Calculated properties

PdNi9Al2 (space group P4/mmm), -2% biaxial strain in the (001) plane by WC => electronic DOS in a window of about ±0.4 eV centered on the Fermi energy 1.139 states/eV per atom, spin polarization P close to the Fermi level -31.95 %, maximum site-projected spin moment 0.452 μB
SnCdZn2O4 (space group Pm, No. 6) by MACE-MPA-0 (machine-learned potential) => frequency of the lowest Γ-point optical mode (negative values denote imaginary frequencies) 36.74 cm^-1
Ru3Ir2Co (space group P-3m1, No. 164), -0.75% uniaxial strain along [0001] by PBEsol => magnetization M 0.2 μB/atom
cubic GeTe (space group Fm-3m, No. 225) by PBEsol => compression modulus 56 GPa [observed: GeTe (rhombohedral, R3m): bulk modulus 38.7 GPa (ceramic, 300 K, derived from ultrasonic sound velocities)]
Ir2PtPdSi4 (space group Pm, No. 6) by optB86b-vdW (remark: doubtful: it includes the strain energy of another functional's geometry) => formation energy per atom -0.7 eV/atom
Mg3Zn5Te8 (space group Pmm2), Pmm2 order with 54% unlike pairs by PBEsol => me* 0.11 m_0
GaAl2N3 (space group Cm, No. 8) by PBEsol => harmonic mean of the directional hole effective masses 0.652 m_0
wurtzite GaAs (space group P63mc, No. 186) by HSE06@PBE => calculated electronic band gap 1.3 eV [observed: GaAs (phase not stated): band gap 1.43 eV (E0 gap)]